Calculated properties

1. rhombohedral CsGeCl3 in R3m, +0.75% biaxial strain in the (0001) plane: WC V/N 29.3 Å³ per atom
2. La4HfTi3O14 in R-3m, No. 166, under biaxial strain of -2.4% in the (0001) plane: PET-MAD-S 1.6+D3(BJ) (machine-learned potential) V/N 12.7 Å³ per atom
3. wurtzite magnesium telluride: r2SCAN V/N 33.8 Å³ per atom [experiment: volume 32.42 Å³/atom (diffraction)]
4. rock-salt yttrium monosulphide in Fm-3m, No. 225: WC V/N 20.4 Å³ per atom [experiment: volume 20.65 Å³/atom (diffraction)]
5. AgCu5Sn6 in P-3m1, No. 164: PET-OMAD-S (machine-learned potential) V/N 18.9 Å³ per atom
6. cubic CsO4Cl in F-43m, +2.4% biaxial strain in the (001) plane: PW91 V/N 21.6 Å³ per atom [experiment: unstrained CsO4Cl (F-43m): volume 21.01 Å³/atom (diffraction)]
7. silicon(IV) oxide in I4_1/amd, No. 141, -2.4% strain applied along the [100] axis: SevenNet-0+D3(BJ) (machine-learned potential) V/N 8.5 Å³ per atom [experiment: unstrained SiO2 (P3221): volume 12.55 Å³/atom (diffraction)]
8. InGa3As2Sb2 in Amm2, No. 38, under biaxial strain of +1.5% in the (010) plane: r2SCAN V/N 27.8 Å³ per atom
9. CuCoCrO4 in Cmcm: PBE+U V/N 11.2 Å³ per atom
10. CsCl-type AuLi: PET-OMat-S (machine-learned potential) V/N 15.2 Å³ per atom
11. Al4Se3S in P3m1, No. 156, under biaxial strain of -1.5% in the (0001) plane: LDA V/N 22.7 Å³ per atom
12. VWCN in R3m, No. 160, -1% strain applied along the [0001] axis: SevenNet-0 (machine-learned potential) V/N 9.8 Å³ per atom
13. SrNi2Ge2 in I4/mmm, No. 139: PBEsol V/N 17.3 Å³ per atom
14. TaNb3Se8 in P3m1, No. 156: GFN1-xTB (tight binding) V/N 17.6 Å³ per atom
15. Ca2TiFeO6 in P4/mmm, No. 123: PBEsol V/N 10.7 Å³ per atom
16. Cd3SSeTe in Imm2, No. 44: LDA V/N 28.0 Å³ per atom